Calculated properties

Mg3AuN in Pm-3m by optB88-vdW => average volume per atom 15.3 Å³ per atom
rhombohedral In$_{2}$Al$_{3}$P$_{3}$Sb$_{2}$ in R3m, on the lattice of Ga2Al3P3Sb2 by AM05 => average DOS within approximately ±0.2 eV of the Fermi level 0.087 states/eV per atom
monoclinic Hg$_{2}$ZnSeTe$_{2}$ in Cm by HSE06 => calculated E$_{gap}$ 0.44 eV
AuCdCuZn in F-43m by PET-OMat-S (machine-learned potential) => bulk modulus K 103 GPa
orthorhombic MgCd$_{2}$S$_{3}$ in Immm by MN12-SX => calculated E$_{gap}$ 1.93 eV
Mg2Zn2S3Se in Pm, +1.6% uniaxial strain along [010], other dimensions held by r2SCAN => calculated E$_{gap}$ 2.85 eV
orthorhombic In$_{2}$Ga$_{3}$P$_{4}$As in Imm2 by PET-OMat-S+D3(BJ) (machine-learned potential) => average volume per atom 22.7 Å³ per atom
rhombohedral SrMoF$_{6}$ in R$\bar{3}$ by r2SCAN => magnetization M 0.25 μB/atom
orthorhombic NbPt$_{2}$ in Immm by PBEsol+DMFT => max. long-lived d moment (PM state) 0.105 μB, largest unscreened (instantaneous) d-shell local moment 1.718 μB, mass enhancement m*/m 1.060
monoclinic MgZn$_{7}$S$_{4}$O$_{4}$ in Cm by SevenNet-l3i5 (machine-learned potential) => polycrystalline transverse sound velocity 2.617 km/s, Debye temperature from elastic wave velocities 347.6 K
trigonal GeSi$_{2}$ in P$\bar{3}$m1, at 1 GPa by r2SCAN => length of lattice vector a 3.881 Å, unit-cell edge length c 9.500 Å, ρ$_{calc}$ 3.451 g/cm³, mean distance to the closest neighbouring atom 2.361 Å, min. Ge–1NN distance 2.382 Å, largest Ge–ligand distance in the first coordination shell 2.397 Å
monoclinic K$_{2}$AlGaS$_{4}$ in C2 by PBEsol => hole effective mass (harmonic mean over directions) 1.589 m_e, Hill-averaged shear modulus G$_{H}$ 9.71 GPa, modulus of elasticity (Hill average) 24.60 GPa, ω$_{max}$(Γ) of the simulation cell 465.9 cm^-1, ΔE$_{mix}$ vs. C2/c KAlS$_{2}$ and C2/c KGaS$_{2}$ 1.914 meV/atom, ν (Hill average) 0.266
tetragonal LaCuNiP$_{2}$ in I$\bar{4}$m2 by PBEsol => C33 107.1 GPa, C44 40.73 GPa, ħω_p (directional average) 4.147 eV, ab-plane unscreened plasma frequency 4.062 eV, unscreened plasma frequency along c 4.311 eV, orientationally averaged ρλ figure of merit 13.15 10⁻¹⁶ Ω m²
antifluorite Ca$_{2}$Ge, +1.5% biaxial strain in the (001) plane by r2SCAN => average volume per atom 31.6 Å³ per atom; vs measured: unstrained Ca2Ge (P63mc): volume 31.39 Å³/atom (diffraction)
cubic IrNi in Pm$\bar{3}$m by HSE12 (remark: doubtful: a missing or small moment may come from starting with too little spin, or none) => average volume per atom 12.1 Å³ per atom
orthorhombic CsCuSe in Cmcm, -2.4% uniaxial strain along [100] by HSE06 => average volume per atom 37.3 Å³ per atom
tetragonal InGeGaTe$_{3}$ in I4mm by SCAN+rVV10 => heat of formation -0.16 eV/atom
tetragonal WZnAl$_{2}$ in I$\bar{4}$m2, +1% biaxial strain in the (001) plane by PBEsol => average DOS within approximately ±0.2 eV of the Fermi level 0.142 states/eV per atom, energy relative to the unstrained structure 3.242 meV/atom, average of the two in-plane principal stresses (tension taken as positive) 3.535 GPa
orthorhombic Ga$_{5}$Sb$_{3}$Te$_{3}$ in Pmm2 by r2SCAN => heat of formation -0.30 eV/atom
rhombohedral Sc$_{5}$InGaN$_{7}$ in R3m by r2SCAN => hole effective mass (harmonic mean over directions) 0.643 m_e
orthorhombic CdIr$_{3}$ in Imm2 by MACE-MPA-0 (machine-learned potential) => average volume per atom 15.5 Å³ per atom
orthorhombic Al$_{3}$As$_{2}$P in Imm2 by PBEsol (remark: doubtful) => effective mass of electrons 0.31 m_e
orthorhombic HfMoGe in Pnma, +1.5% biaxial strain in the (100) plane by SevenNet-l3i5 (machine-learned potential) => energy relative to the unstrained structure 4.100 meV/atom, average of the two in-plane principal stresses (tension taken as positive) 2.524 GPa
trigonal RbLiCdO$_{2}$ in P3m1 by r2SCAN => ρ$_{calc}$ 5.040 g/cm³, mean distance to the closest neighbouring atom 2.282 Å, length of lattice vector a 3.544 Å, unit-cell edge length c 7.174 Å, mean distance between the rubidium site and the 9 closest atoms 2.960 Å
BC8 Si, -1% biaxial strain in the (111) plane by LDA => energy relative to the unstrained structure 2.309 meV/atom, average of the two in-plane principal stresses (tension taken as positive) -2.052 GPa
Cd2HgS3 in P63mc by r2SCAN => average volume per atom 25.6 Å³ per atom
Ir3PtSn8 in Pm-3m by MS1 => heat of formation -0.42 eV/atom
InGaS3 in Cmc21, -1.5% biaxial strain in the (010) plane by HSE12+SOC => calculated smallest direct gap 3.463 eV; vs measured: unstrained InGaS3 (P61): band gap 2.73 eV (imaging spectroscopic ellipsometry)
cubic CsLi$_{2}$Sb in Fm$\bar{3}$m by PBEsol => heat of formation -0.37 eV/atom
orthorhombic Bi$_{2}$SiO$_{5}$ in Cmc2$_{1}$, -1.5% biaxial strain in the (100) plane by r2SCAN (remark: without LO-TO splitting) => maximum zone-center phonon frequency (no LO-TO splitting) 1052 cm^-1
hcp Pb, started as hcp by HSE12s (remark: doubtful: it includes the strain energy of another functional's geometry) => ΔE vs. FCC 22.08 meV/atom
Cu2ZnSiS4 in Pc, +1.5% biaxial strain in the (001) plane by PBEsol => static dielectric constant 9.8